According to DFT-PBEsol, perovskite potassium trifluorozincate in Pm-3m (-2.25% strain applied along the [001] axis) has a computed band gap of 3.66 eV.

According to DFT-PBEsol, Sn$_2$Mg$_3$CdO$_8$ in Imm2 (shear strain of +2.25% between the [010] and [100] directions) has a computed band gap of 2.02 eV.

At the DFT (r2SCAN) level, ordered Sn$_{0.1}$Si$_{0.9}$ in I-4 (in the GeSi$_9$ lattice) shows a computed band gap of 0.72 eV.

At the rVV10+U level, Al2TiYO6 in I-42m (at the lattice parameters of YLuAl2O6) shows a computed band gap of 2.46 eV.

According to SCAN, Si$_5$C in P3m1 has a computed band gap of 0.00 eV.

According to DFT-PBEsol, cubic Laves phase TaBe$_2$ (9 GPa) has a computed band gap of 0.00 eV.

Experimentally, unstrained MgO (Fm-3m) has a band gap of 7.77 eV (reflectance). At the HSE06@PBE level, MgO (magnesia) in Fm-3m (biaxially strained by +1.5% in the (111) plane) shows a computed band gap of 6.16 eV.

At the DFT (LDA) level, ordered W$_{0.5}$Mo$_{0.5}$Te$_2$ in P-3m1 (biaxially strained by -0.75% in the (0001) plane) shows a computed band gap of 0.65 eV.

According to GLLB-SC, GeSi2O6 in C222 (+1.6% uniaxial strain along [001], other dimensions held) has a computed band gap of 7.61 eV.

In the lab, unstrained Cu2O (Pn-3m) shows a band gap of 2.0 eV (0 K). According to HSE06+D3(BJ), Cu$_2$O (dicopper oxide) in Pn-3m ([111] axis strained by +3%, remaining dimensions unchanged) has a computed band gap of 1.98 eV.

At the revPBE+D3 level, Zn$_3$Cd$_2$SeTe$_4$ in Imm2 (in the Hg$_2$Zn$_3$SeTe$_4$ lattice) shows a computed band gap of 1.09 eV.

Experimentally, CuScO2 (phase not stated) has an optical gap of 3.3 eV. At the DFT-PBE level, 2H-CuScO$_2$ in P6$_3$/mmc shows a computed band gap of 2.38 eV.

According to DFT-PBEsol, SnPbSTe in Pmm2 (biaxially strained by -1.5% in the (001) plane) has a computed band gap of 0.00 eV.

At the DFT (LDA) level, scheelite hafnium germanate (20 GPa) shows a computed band gap of 4.56 eV.

According to DFT (LDA), HgCd$_2$S$_3$ in P3m1 has a computed band gap of 0.21 eV.

According to PBE0@PBE, AlIn$_5$N$_6$ in Cm (+0.75% strain applied along the [100] axis) (remark: doubtful: the smearing may have much effect on the result) has a computed band gap of 1.65 eV.

Experiment gives WMoS4 (alloy, P63/mmc) a band gap of 1.4 eV (photoluminescence at ambient conditions). At the PBE0 level, WMoS4 in P-6m2 shows a computed band gap of 2.16 eV.

According to DFT-PBEsol, FeCo3 in Pmm2 (+1% biaxial strain in the (001) plane) has a computed band gap of 0.00 eV.

In the lab, unstrained SnCl2 (Pnma) shows a band gap of 3.9 eV. At the GLLB-SC level, PbCl2-type tin(II) chloride (biaxially strained by +3% in the (100) plane) shows a computed band gap of 4.94 eV.

As measured, PbF2 (Fm-3m) has a band gap of 5.0 eV (CaF2 type, approximate). At the GW (G₀W₀@PBE) level, PbF$_2$ (lead difluoride) in Fm-3m shows a computed band gap of 6.18 eV.

In the lab, CdSnO3 (R-3) shows a band gap of 3.07 eV (ilmenite). According to HSE06@PBE, ilmenite cadmium metastannate in R-3 has a computed band gap of 2.68 eV.

According to HSE06@PBE, SnC2Si9 in P3 (+1% biaxial strain in the (0001) plane) has a computed band gap of 1.15 eV.

According to DFT (LDA), ordered Ge$_{0.25}$Si$_{0.75}$ in Cmcm has a computed band gap of 0.35 eV.

At the DFT-PBEsol level, CdMgSe2 in Cm (on the lattice of CdMnSe2) shows a computed band gap of 1.35 eV.

According to PBE+D3(BJ), AlPd$_3$Ti$_2$Br$_2$ in I-4m2 (in the Ti$_2$Pd$_3$AlI$_2$ lattice) has a computed band gap of 0.00 eV.

According to DFT-PBE, Ge$_4$N$_4$SO in Cm has a computed band gap of 2.25 eV.

According to DFT (r2SCAN), NiAgPCl in R3m (in the AgNiPBr lattice) has a computed band gap of 0.00 eV.

Measurements on unstrained Fe (Im-3m) find a band gap of 0 eV (a metal, no gap). According to DFT-PBEsol, Fe (iron) in Im-3m (biaxially strained by -0.8% in the (001) plane) has a computed band gap of 0.00 eV.

At the hybrid DFT (HSE06) level, AlBN$_2$ in P-6m2 shows a computed band gap of 3.50 eV.

At the DFT-PBE level, ZrHf$_2$O$_6$ in Immm shows a computed band gap of 3.51 eV.

At the hybrid DFT (HSE06) level, ZrHfBa$_2$O$_6$ in P4/mmm shows a computed band gap of 4.87 eV.

According to GW (G₀W₀@PBE), GaScYN$_3$ in P3m1 (in the YScInN$_3$ lattice) has a computed band gap of 1.71 eV.